With LDA, we obtain for CdGePAs [I212121] a cell volume per atom of 22.9 Å³ per atom.
With PBEsol, we obtain for aluminium antimonide [No. 136] (uniaxial [110] strain of -1.5%) a cell volume per atom of 30.7 Å³ per atom. As measured, unstrained AlSb (F-43m) has a volume of 28.86 Å³/atom (diffraction).
With r2SCAN+D3(BJ), we obtain for La2SeF2Cl2 [No. 166] (uniaxial [1-100] strain of -1.2%) a cell volume per atom of 22.5 Å³ per atom.
With r2SCAN, we obtain for Ba4C3F [Pm-3m] a cell volume per atom of 24.3 Å³ per atom.
With r2SCAN, we obtain for ScInAl2N4 [R-3m] (at 10 GPa) a cell volume per atom of 9.7 Å³ per atom.
With HSEsol, we obtain for TiPt2Ag [No. 139] a cell volume per atom of 15.0 Å³ per atom.
With HSEsol, we obtain for ordered In0.75Ga0.25P0.25Sb0.75 [No. 160] a cell volume per atom of 30.1 Å³ per atom.
With LDA, we obtain for GeBiTe2Se [C2] (-1% biaxial strain in the (001) plane) a cell volume per atom of 29.9 Å³ per atom.